DFT results

With DFT-r2SCAN, we obtain for Na<sub>2</sub>LaYO<sub>4</sub> (space group C2/m, monoclinic) (-3% axial strain in the [100] direction) a hole conductivity effective mass (directional harmonic mean) of 1.515 m0, a strain energy per atom of 3.969 meV atom⁻¹ and a uniaxial normal stress (compression negative) of -2.783 GPa.
With DFT-PBEsol, we obtain for wurtzite CdTe (space group P63mc) (remark: without LO-TO splitting) a highest optical phonon frequency at Γ of 144 1/cm. Measurements on CdTe (F-43m) find a highest zone-centre phonon of 141 cm⁻¹ (Raman scattering).
Calculations on CuAlO<sub>2</sub> (space group P3m1, trigonal) with MACE-MPA-0 (machine-learned potential) yield a bulk modulus B of 91 GPa. As measured, CuAlO2 (R-3m) has a bulk modulus of 200 GPa (high-pressure X-ray diffraction).
With DFT-PBEsol, we obtain for KRbInCuCl<sub>6</sub> (space group F-43m, cubic) a heat of formation of -1.36 eV/atom.
With PET-OMAD-S (machine-learned potential), we obtain for wurtzite InAs (space group P6<sub>3</sub>mc, hexagonal) (+3% (0001) biaxial strain, out-of-plane dimension fixed) a strain energy per atom of 18.68 meV atom⁻¹ and a direction-averaged in-plane stress σ<sub>ip</sub> (positive for tension) of 3.344 GPa.
With HSE06@PBE, we obtain for anatase-type ZrO<sub>2</sub> (+3% (001) biaxial strain, out-of-plane dimension fixed) a calculated E<sub>g</sub> (direct) of 5.840 eV. Experiment gives unstrained ZrO2 (monoclinic, P21/c) a smallest direct gap of 5.3 eV (electron energy loss spectroscopy).
With DFT-PBE, we obtain for Al4PAs3 (space group P3m1) a mean atomic volume of 22.8 A^3/atom.
Calculations on CsLiZnF<sub>4</sub> (space group P4/mmm, tetragonal) (at p = 2 GPa) with DFT-PBEsol yield a hole conductivity effective mass (directional harmonic mean) of 1.536 m0.
With r2SCAN+rVV10, we obtain for ScGa3O6 (space group P-3m1) (remark: doubtful) a hole conductivity effective mass (directional harmonic mean) of 0.793 m0.
Calculations on a two-dimensional structure of SbInSeTe<sub>2</sub> (with the lattice vectors of SbBiSeTe<sub>2</sub>) with DFT (LDA) (remark: doubtful) yield an ionisation energy of 5.10 eV.
With DFT-r2SCAN, we obtain for tetragonal PbTiO3 (space group P4mm) (remark: doubtful) a c-axis lattice parameter of 4.485 Å. Experimentally, it has a = 3.904, c = 4.151 Å (tetragonal).
Calculations on Ba<sub>3</sub>Ti<sub>2</sub>SnO<sub>9</sub> (space group Amm2, orthorhombic) (+0.8% axial strain in the [001] direction) with SevenNet-l3i5 (machine-learned potential) yield a mean atomic volume of 13.8 A^3/atom.
Calculations on ordered Sc<sub>0.5</sub>In<sub>0.5</sub>N (space group C2, monoclinic) with DFT-PBE yield a heat of formation of -0.73 eV/atom.
Calculations on InAl<sub>2</sub>As<sub>3</sub> (space group P3m1, trigonal) (with the lattice vectors of InAl<sub>2</sub>Sb<sub>3</sub>) with DFT-PBE (remark: doubtful) yield a shear modulus (VRH average) of 21.60 GPa, a Hill Young's modulus E<sub>H</sub> of 44.40 GPa, a single-crystal elastic constant C11 of 43.47 GPa, a single-crystal elastic constant C12 of 4.69 GPa, a single-crystal elastic constant C13 of -1.91 GPa and a single-crystal elastic constant C33 of 52.32 GPa.
Calculations on InAlP2 (space group P-4m2) (+0.5% uniaxial strain along [110]) with PET-OMAD-S+D3(BJ) (machine-learned potential) yield a mean atomic volume of 22.2 A^3/atom.
With DFT-PBEsol, we obtain for Zr2CN (space group P4/mmm) (+2.4% biaxial strain in the (001) plane, other dimensions held) a density of states within about 0.2 eV of the Fermi energy of 0.266 states/eV per atom and a ⟨v<sub>F</sub>⟩ of 7.690 10⁵ m/s.
Calculations on AlSb (space group Cm, monoclinic) (initial symmetry: Cm (No. 8)) with DFT-r2SCAN yield a density of states within about 0.2 eV of the Fermi energy of 0.432 states/eV per atom.
With SevenNet-0 (machine-learned potential), we obtain for perovskite CsCdF3 (biaxial ε∥ = +1%, (001) plane) a lowest zone-center optical phonon frequency (negative if imaginary) of 68.00 1/cm.
With rev-vdW-DF2, we obtain for ZnSnS<sub>2</sub> (space group R3m, rhombohedral) a theoretical density of 4.158 g/cm^3, an average nearest-neighbor distance ⟨d<sub>NN</sub>⟩ of 2.438 Å, a lattice parameter a of 3.838 Å, a c-axis lattice parameter of 23.31 Å and an average nearest-neighbor distance at the 3-coordinate Zn site of 2.261 Å.
With DFT (LDA), we obtain for Mn<sub>2</sub>Fe<sub>5</sub>PtB<sub>4</sub> (space group Pm, monoclinic) (remark: doubtful) a total magnetic moment per atom of 0.59 Bohr magnetons per atom.
With DFT-r2SCAN, we obtain for BaPd2As2 (space group P4/mmm) a lowest zone-center optical phonon frequency (negative if imaginary) of 74.57 1/cm.
With PBE0@PBE, we obtain for KLiNb<sub>2</sub>O<sub>6</sub> (space group R3, rhombohedral) a calculated E<sub>g</sub> (direct) of 5.203 eV.
Calculations on L12 Pt<sub>3</sub>Sn (ε<sub>biax</sub> = -0.75% in the (110) plane) with PET-OMAD-S (machine-learned potential) (remark: without LO-TO splitting) yield a highest optical phonon frequency at Γ of 176 1/cm.
Calculations on ordered Sn<sub>2.5</sub>Ge<sub>0.5</sub>C<sub>2</sub> (space group P3m1, trigonal) with PET-OMAD-S (machine-learned potential) (remark: doubtful: it relaxed to a cell whose proportions differ from the given one's by over 8%) yield a heat of formation of 0.73 eV/atom.